Calculations on a substitutional Al impurity at the Ga site (AlGa) (site 3 of 5) in ordered In0.375Ga0.625Te0.125Se0.875 (P3m1) (1 in 15) with vdW-DF3-opt2 (remark: doubtful: it includes the strain energy of another functional's geometry) yield a substitutional energy of -0.41 eV.
With PBEsol, we obtain for a substitutional Bi impurity at the Sb site (BiSb) (next to 1 Al and 3 In) in ordered In0.5Al0.5P0.5Sb0.5 (P3m1) (1 in 18) a substitutional energy of 0.49 eV.
Calculations on a substitutional Pt impurity at the Co site (PtCo) in ScNbCo4 (F-43m) (1 in 16) with HISS yield a density of states N(E) averaged over approximately E_F ± 0.4 eV of 0.645 states/eV per atom.
With CAM-B3LYP, we obtain for Ti2PtNiGe2 (P-4m2) a calculated largest gap near E_F of 2.939 eV and a calculated energy gap between occupied and unoccupied states of 2.939 eV.
Calculations on In2TeS4 (I4/m) with PET-OMat-S (machine-learned potential) yield a volume of 28.2 Å^3/atom.
With mBEEF, we obtain for Eu substituting for Ba in BaPt4In (F-43m) (1 in 4) a density of states N(E) averaged over approximately E_F ± 0.4 eV of 0.604 states/eV per atom, a spin polarization P close to the Fermi level of 41.83 %, a net spin magnetization integrated over the cell of 6.588 Bohr magnetons and a maximum site-projected spin moment of 6.554 Bohr magnetons.
Calculations on a neutral O vacancy (VO) in rhombohedral LaCoO3 (40-atom cell) with r2SCAN+rVV10 yield a net spin magnetization integrated over the cell of 14 Bohr magnetons and a maximum site-projected spin moment of 2.138 Bohr magnetons.
With PBEsol, we obtain for LaY2Ni2Au2 (P-1) a density of states N(E) averaged over approximately E_F ± 0.4 eV of 0.703 states/eV per atom and a La3Ni2Au2–Y3Ni2Au2 mixing energy (C2/m endmembers as reference) of 13.37 meV per atom.
With HSE06, we obtain for alpha-NiMoO4 (C2/m) a unit cell dimension a of 9.600 angstrom, a b lattice parameter of 8.786 angstrom, a c-axis length of 7.629 angstrom and a cell angle beta (conventional cell) of 114.0 °. In experiments on it, a = 9.566, b = 8.734, c = 7.649 Å (single crystal, 298 K, X-ray diffraction, on the paper's own axes).
With r²SCAN, we obtain for In substituting for Al (5-fold site) in Ti2CoCu3Al2 (Pm) (12.5% In) a density of states N(E) averaged over approximately E_F ± 0.4 eV of 0.638 states/eV per atom.
Calculations on Ta8Rh(100) (I4/mmm) (9.7 Å film) with HSEsol yield a density of states N(E) averaged over approximately E_F ± 0.2 eV of 0.680 states/eV per atom.
With HSEsol, we obtain for the (11-20) surface of Ca2Zn2SiGe (P-6m2) (4.2 Å film) an E_vac − E_VBM of 3.40 eV.
With PBEsol, we obtain for TiPd4 (I4/m) a softest optical mode frequency at q = 0 (negative if unstable) of 125.0 1/cm.
With r²SCAN, we obtain for a substitutional As impurity at the Ge site (AsGe) in YRu2Ge2 (I4/mmm) (1 in 10) a density of states N(E) averaged over approximately E_F ± 0.4 eV of 0.462 states/eV per atom.
With r²SCAN, we obtain for BeTl2SiTe4(100) (I-42m) (8.3 Å film) an E_vac − E_VBM of 5.61 eV.
With evGW0@r2SCAN, we obtain for a substitutional Ge impurity at the Si site (GeSi) (site 2 of 2) in 4H-SiC (P6_3mc) (1 in 16) a calculated largest gap near E_F of 3.215 eV and a calculated energy gap between occupied and unoccupied states of 3.215 eV. Experimentally, undoped SiC (4H, P63mc) has a band gap of 3.1 eV (298 K).
With HSE06, we obtain for Ag substituting for Cu in Ca4Cu (Cc) (1 in 6) a density of states N(E) averaged over approximately E_F ± 0.4 eV of 0.744 states/eV per atom.
Calculations on a substitutional Co impurity at the Ni site (CoNi) (12-fold site) in LaNi6Cu6 (C2/m) (1 in 12) with LDA (remark: doubtful: it includes the strain energy of another functional's geometry) yield a substitutional energy of 0.69 eV.
Calculations on La3AgAl3Ge2(10-10) (P-62m) (18.9 Å film) with HSE03 yield a WF of 2.41 eV.
Calculations on a substitutional Cl impurity at the O site (Cl_O) (5-fold site) in orthorhombic perovskite LaVO3 (1 in 24) with HSE06 (remark: not the ground state) yield a substitutional energy of 4.27 eV.
Calculations on Fe2CoPt7Ni4 (P4mm) with PBEsol yield a unit cell dimension a of 2.677 angstrom and a c-axis length of 25.43 angstrom.
Calculations on a substitutional Ni impurity at the Ga site (NiGa) (site 1 of 2) in Mg3Ga2Si3N8 (P-4) (1 in 4) with PBEsol yield a substitutional energy of 3.31 eV.
Calculations on a neutral interstitial F atom (F_i) in ordered Zr0.75Ti0.25Te2 (C2/m) (24-atom cell) with r2SCAN+SOC yield a density of states N(E) averaged over approximately E_F ± 0.4 eV of 0.286 states/eV per atom.
Calculations on a substitutional Ga impurity at the Ge site (GaGe) in HfGeO4 (I4_1/amd) (1 in 8) with B3LYP yield a calculated largest gap near E_F of 5.272 eV, a calculated energy gap between occupied and unoccupied states of 0.732 eV, a net spin magnetization integrated over the cell of 1 Bohr magnetons and a maximum site-projected spin moment of 0.199 Bohr magnetons.
With PBEsol, we obtain for Ba3IrO7 (P4/mbm) (remark: without LO-TO splitting) a highest Γ-point phonon frequency of 732 1/cm.
With LDA, we obtain for neutral antisite In on the Sb sublattice (InSb) (site 1 of 2) in ordered In0.8Ga0.2As0.4Sb0.6 (I-4m2) (30-atom cell, from the pure elements) (remark: doubtful: it includes the strain energy of another functional's geometry) a formation energy E_f of 1.30 eV.
Calculations on Ru6Co6Cu3Ni (Fmm2) with HSE06 yield a density of states N(E) averaged over approximately E_F ± 0.4 eV of 0.480 states/eV per atom, a spin polarization P close to the Fermi level of 2.29 % and a maximum site-projected spin moment of 2.244 Bohr magnetons.
Calculations on Cs2BiF6 (Fm-3m) with PBEsol yield a Poisson's ratio (Voigt–Reuss–Hill average) of 0.342, a longitudinal sound velocity v_l (polycrystalline) of 1.890 km s⁻¹, a transverse sound velocity v_t of the polycrystalline aggregate of 0.926 km s⁻¹ and a Debye temperature from elastic wave velocities of 109.8 K.
Calculations on SrMgAu2Ga2(10-10) (P-3m1) (15.4 Å film) with TM yield a density of states N(E) averaged over approximately E_F ± 0.2 eV of 0.479 states/eV per atom.
Calculations on ordered Ba0.5Sr0.5Bi2O6 (C2/m) with SevenNet-l3i5 (machine-learned potential) yield a volume of 17.5 Å^3/atom.
Calculations on Ti2N2O (Cmc2_1) with LDA yield a calculated band gap of 2.04 eV.
With SevenNet-l3i5 (machine-learned potential), we obtain for V2CO (Cmcm) a volume of 9.9 Å^3/atom.